PET-OMat-S+D3(BJ) (machine-learned potential) gives tetragonal LaOF (P4/nmm) a volume of 15.9 Å³/atom. When it is measured, the volume is 16.32 Å³/atom (diffraction).
rev-vdW-DF2 gives MoSeTe₃V (#156) a volume of 23.9 Å³/atom.
DFT (PBE) gives ordered Ba₀.₇₅Sr₀.₂₅O (#221) a volume of 20.6 Å³/atom.
PBE+D3(BJ) gives B3 AlAs (external pressure of 3 GPa) a volume of 21.9 Å³/atom. Experiment gives AlAs (F-43m) at ambient pressure a volume of 22.67 Å³/atom (diffraction).
DFT (PBEsol) predicts that C₃Ge₃Si₅Zr (#6) (external pressure of 4 GPa) has a volume of 14.8 Å³/atom.
PET-OMat-S (machine-learned potential) gives ordered Sc₀.₈₇₅Ga₀.₁₂₅N (#10) a volume of 11.3 Å³/atom.
r2SCAN meta-GGA predicts that GaInSe₃ (#140) has a volume of 23.9 Å³/atom.
DFT (PBE) gives ZrTi3Ge4Si4 (C2) (-0.5% uniaxial strain along [001]) a volume of 15.9 Å³/atom.
MACE-MPA-0 (machine-learned potential) predicts that CsCl-type InRh (#221) has a volume of 17.0 Å³/atom. Experiment gives InRh (Pm-3m) a volume of 16.32 Å³/atom (diffraction).
DFT-LDA gives Fe₇Pt (#229) a volume of 11.4 Å³/atom.
DFT (PBE) gives ZrTaN2 (P-6m2) (-1.5% uniaxial strain along [11-20]) a volume of 11.3 Å³/atom.
PBE+D3(BJ) gives Janus SnSSe (P3m1) a volume of 24.0 Å³/atom.
MACE-MPA-0 (machine-learned potential) gives YSc2N3 (P-3m1) a volume of 12.6 Å³/atom.
DFT (PBE) predicts that ordered In₀.₂Ga₀.₆Al₀.₂Sb (#160) (+2% equibiaxial strain in (0001)) has a volume of 32.3 Å³/atom.
PET-OMat-S (machine-learned potential) predicts that MnFe2Co (P2/m) (+1% biaxial strain in the (001) plane) has a volume of 11.5 Å³/atom.
r2SCAN meta-GGA predicts that As₂P₂PbSi₂Sn (#8) has a volume of 19.9 Å³/atom.